Calculations on Ca₅B₃O₉F (Cm) with mBJ yield a calculated energy gap of 6.9 eV. Calculations on Sn2HfGeO6 (R3) (on the lattice of Sn2HfSiO6) with HSE06 yield a calculated energy gap of 2.5 eV. Calculations on HgGeTe (C2/m) with HSE06 yield a calculated energy gap of 0.0 eV. With HSEsol, we obtain for Hf₂LaKO₆ (Amm2) a calculated energy gap of 5.0 eV. With LDA, we obtain for tantalum(IV) sulfide (TaS₂) (R3̄m) (-1% uniaxial strain along [0001]) a calculated energy gap of 0.0 eV. Calculations on chalcopyrite cadmium silicon phosphide (-2.4% uniaxial strain along [110]) with evGW0@PBEsol yield a calculated energy gap of 2.0 eV. In the lab, unstrained CdSiP2 (I-42d) shows a band gap of 2.2 eV. Calculations on Sn₄La₃Ge₂ (C2/m) with LDA+SOC yield a calculated energy gap of 0.0 eV. Calculations on Cs2LiOsC6N6 (Fm-3m) with HSE12 (remark: doubtful: the run may have ended in a false, metastable or unconverged electronic or spin state) yield a calculated energy gap of 0.0 eV. Calculations on Al₃GaSbAs₃ (P3m1) (-1.2% biaxial strain in the (0001) plane) with SCAN0 yield a calculated energy gap of 1.6 eV. With LAK, we obtain for Sn₄Pt (Ccce) (+1% uniaxial strain along [100]) a calculated energy gap of 0.0 eV. Measurements on unstrained Sn4Pt (orthorhombic Sn4Pt type, Ccce) find a band gap of 0 eV (metallic, no gap). Calculations on In₂AuPd₂Co (P4̄m2) with LDA yield a calculated energy gap of 0.0 eV. Calculations on SnPdGd (P6̄2m) with HISS yield a calculated energy gap of 0.0 eV.